Task: estimate the SCAN result for intermetallic Ti2AgCu (space group No. 99).
Answer: calculated E_gap 0.00 eV

Q: What does PBE+U give for strontium nickel tin oxide (Sr5NiSn3O12) (space group No. 157)?
A: The a is 10.20 Å and the c-axis lattice parameter is 3.442 Å.

Q: What does DFT (LDA) give for ordered Ba0.5Sr0.5Hf0.5Ti0.5O3 (space group No. 25) (-4.5% biaxial strain in the (001) plane)?
A: The E_strained − E_unstrained is 65.09 meV atom⁻¹ and the average in-plane stress (tensile positive) is -15.76 GPa.

Task: estimate the DFT (LDA) result for intermetallic NiCo2AgAl2 (space group No. 115).
Answer: electronic DOS in a window of about ±0.4 eV centered on the Fermi energy 1.119 states/eV per atom, degree of spin polarisation around E_F -59.07 % and max. atomic spin moment m_s 1.803 μ_B

When LiNbO3 (R3c) is measured, the optical gap is 3.8 eV (single crystal, approximate, absorption edge at 330 nm).
Task: estimate the PBE0@PBE result for ferroelectric LiNbO3 (space group R3c).
Answer: calculated E_gap 6.15 eV

Q: What does SevenNet-0 (machine-learned potential) give for Ba3SiO (space group Pm-3m)?
A: The formation energy is -1.21 eV/atom.

Task: estimate the DFT (LDA) result for Co5SbO12 (space group No. 12).
Answer: electronic DOS in a window of about ±0.4 eV centered on the Fermi energy 0.710 states/eV per atom, degree of spin polarisation around E_F -48.68 % and max. atomic spin moment m_s 0.525 μ_B

Task: estimate the PET-OMat-S (machine-learned potential) result for HfNiGeSi (space group Pm) (+2.4% biaxial strain in the (001) plane).
Answer: atomic volume 16.1 Å³ per atom

Q: What does DFT-PBE give for zirconium titanium tin sulfide (Zr2TiSnS8) (space group No. 12) (+0.8% biaxial strain in the (100) plane)?
A: The a is 12.39 Å, the b is 7.463 Å, the c-axis lattice parameter is 7.344 Å, the density ρ is 3.557 g/cc, the ⟨d_NN⟩ is 2.517 Å and the minimum first-shell distance around Ti is 2.464 Å.

Q: What does DFT-PBE give for CdCsClI2 (space group No. 47) (-0.5% biaxial strain in the (010) plane)?
A: The a is 4.464 Å, the b is 5.288 Å, the c-axis lattice parameter is 8.217 Å, the density ρ is 4.575 g/cc, the ⟨d_NN⟩ is 3.080 Å and the minimum first-shell distance around Cs is 4.013 Å.

Q: What does DFT-PBE give for HoMn6Zn2Sn4 (space group P6/mmm)?
A: The formation energy is -0.03 eV/atom.

Task: estimate the LAK result for ordered In0.75Ga0.25P0.25As0.75 (space group No. 160).
Answer: calculated minimum direct energy gap 0.417 eV

Experimentally, unstrained GaN (2H, P63mc) has a band gap of 3.4 eV.
Task: estimate the DFT-r2SCAN result for wurtzite GaN (+3.6% biaxial strain in the (0001) plane, other dimensions held).
Answer: calculated E_gap 1.76 eV

Task: estimate the DFT-r2SCAN result for NaAuC2N2 (space group R-3) (+0.5% biaxial strain in the (0001) plane).
Answer: calculated E_gap 1.81 eV

Q: What does DFT-PBEsol give for intermetallic TiPd3 (space group No. 221) (on the lattice of TiRh3)?
A: The ⟨v_F⟩ is 2.704 10⁵ m/s.

Task: estimate the DFT-PBE result for intermetallic CrNiPt2Cd2 (space group No. 160) (remark: not the ground state).
Answer: electronic DOS in a window of about ±0.2 eV centered on the Fermi energy 1.013 states/eV per atom, degree of spin polarisation around E_F 14.56 % and max. atomic spin moment m_s 3.292 μ_B

Q: What does PET-OMat-S+D3(BJ) (machine-learned potential) give for scandium gallium aluminum antimonide (Sc2GaAl2Sb5) (space group No. 8) (Cm order with 50% unlike pairs)?
A: The atomic volume is 31.1 Å³ per atom.

As measured, unstrained Na3OCl (Pm-3m) has a = 4.5 Å.
Task: estimate the DFT-PBEsol result for Na3OCl (space group Pm-3m) (-1% biaxial strain in the (111) plane).
Answer: a 4.464 Å, density ρ 2.249 g/cc, ⟨d_NN⟩ 2.413 Å, minimum first-shell distance around O 2.232 Å, longest O bond length in the first coordination shell 2.232 Å and ε_⊥ (normal to the (111) plane) 0.735 %

Q: What does LAK give for ordered Hf0.5Zr0.5NbSe4 (space group No. 25) (at 7.5 GPa)?
A: The calculated E_gap is 0.00 eV.

In experiments on Ga0.75Al0.25N (alloy, P63mc), the band gap is 3.95 eV (film, 106 nm, 300 K, spectroscopic ellipsometry).
Q: What does DFT-PBE give for ordered Ga0.75Al0.25N (space group No. 215) (-1% uniaxial strain along [111])?
A: The calculated minimum direct energy gap is 2.146 eV.

Task: estimate the SevenNet-l3i5 (machine-learned potential) result for magnesium zinc oxide (Mg5Zn2O7) (space group No. 166).
Answer: formation energy -2.30 eV/atom

Task: estimate the rev-vdW-DF2 result for an isolated sheet of VHfS3Se.
Answer: electronic DOS in a window of about ±0.2 eV centered on the Fermi energy 0.492 states/eV per atom, degree of spin polarisation around E_F 49.44 % and max. atomic spin moment m_s 0.861 μ_B

Q: What does DFT-r2SCAN give for VNbO4 (space group I-4m2)?
A: The electronic DOS in a window of about ±0.2 eV centered on the Fermi energy is 0.290 states/eV per atom, the degree of spin polarisation around E_F is 84.13 % and the max. atomic spin moment m_s is 1.457 μ_B.

Task: estimate the DFT-PBEsol result for ordered Hf0.25Zr0.75O2 (space group No. 65) (at 4 GPa).
Answer: atomic volume 10.6 Å³ per atom

Q: What does DFT-PBEsol give for ordered In0.5Ga0.5As0.5P0.5 (space group No. 8) (-1% biaxial strain in the (010) plane)?
A: The atomic volume is 23.7 Å³ per atom.

Q: What does DFT (LDA) give for intermetallic MnCoPdNi (space group No. 25) (-3% biaxial strain in the (001) plane) (remark: doubtful)?
A: The E_strained − E_unstrained is 19.39 meV atom⁻¹ and the average in-plane stress (tensile positive) is -8.738 GPa.

Q: What does MACE-MPA-0+D3(BJ) (machine-learned potential) give for CuAu-ordered Ga0.5Al0.5N (space group No. 115) (remark: without LO-TO splitting)?
A: The highest Γ-point phonon frequency is 712 cm^-1.

Experimentally, HfO2 (monoclinic, P21/c) has a highest zone-centre phonon of 774 cm⁻¹ (highest Raman-active mode, Raman spectroscopy).
Q: What does DFT (LDA) give for rutile HfO2 (space group P42/mnm) (remark: without LO-TO splitting)?
A: The highest Γ-point phonon frequency is 818 cm^-1.

Q: What does DFT-PBE give for CsCl-type RuSc (-3% uniaxial strain along [110])?
A: The electronic DOS in a window of about ±0.2 eV centered on the Fermi energy is 0.923 states/eV per atom, the ⟨v_F⟩ is 5.086 10⁵ m/s, the E_strained − E_unstrained is 6.462 meV atom⁻¹ and the longitudinal stress in uniaxial tension (+) or compression (−) is -4.199 GPa.

Q: What does DFT-r2SCAN give for W2C (space group P-31m)?
A: The electronic DOS in a window of about ±0.2 eV centered on the Fermi energy is 0.559 states/eV per atom.

Experiment gives Pt2Si (I4/mmm) a = 3.933, c = 5.91 Å (α, ZrH2 type, at 34 at.% Si) and a density of 16.268 g/cm³ (X-ray).
Task: estimate the DFT-PBEsol result for platinum silicide (Pt2Si) (space group No. 139).
Answer: a 3.928 Å, c-axis lattice parameter 5.951 Å, density ρ 15.13 g/cc, ⟨d_NN⟩ 2.464 Å, minimum first-shell distance around Pt 2.464 Å and longest Pt bond length in the first coordination shell 2.975 Å

Q: What does PET-OMat-S (machine-learned potential) give for ordered Si0.5Ge2.5N4 (space group No. 6) (+1.5% biaxial strain in the (010) plane)?
A: The E_strained − E_unstrained is 6.938 meV atom⁻¹ and the average in-plane stress (tensile positive) is 5.896 GPa.